{"compound": "3R-NbSe₂", "system": "2D slab, 4 layers", "method": "PBE+D3(BJ)", "work function Φ [eV]": 5.55, "experiment": "NbSe2 (P63/mmc): work function 5.9 eV"}